Calculated properties

r2SCAN meta-GGA gives Li3MgSc4Pt4 in P-1 a V/N of 17.4 A^3/atom. SG4 predicts that TaCu3Zn2 in P4/mmm has a V/N of 13.1 A^3/atom. HSE06+D3(BJ) gives Mo2 S5 Te3 Ti2 in P3m1, trigonal a V/N of 19.6 A^3/atom. PET-OMat-S (machine-learned potential) predicts that Sb4 Si3 in P6$_{3}$/m, hexagonal has a V/N of 33.0 A^3/atom. PET-MAD-S 1.6 (machine-learned potential) gives Hf1 Pd1 Zn4 in P4/mmm, tetragonal a V/N of 15.2 A^3/atom. BEEF-vdW predicts that Pt2 S4 Se4 Ti1 Zr1 in C2/m, monoclinic has a V/N of 23.3 A^3/atom. MACE-MPA-0 (machine-learned potential) gives Ni1 Ta3 in Pm$\bar{3}$n, cubic a V/N of 16.1 A^3/atom. HSE06 hybrid DFT predicts that Ir1 Ti1 in Cmcm, orthorhombic has a V/N of 14.7 A^3/atom. In experiments on Ir1 Ti1 (P4/mmm), the volume is 15.21 Å³/atom (diffraction).